Experimentally, Si3N4 (P31c) has an optical gap of 5.6 eV (powder, diffuse reflectance edge). According to r2SCAN, α-trisilicon tetranitride has a calculated smallest direct gap of 5.331 eV.
At the r2SCAN level, Ti2SnBa3O9 [P4/mmm] (remark: doubtful: it includes the strain energy of another functional's geometry) shows a formation energy per atom of -3.09 eV/atom.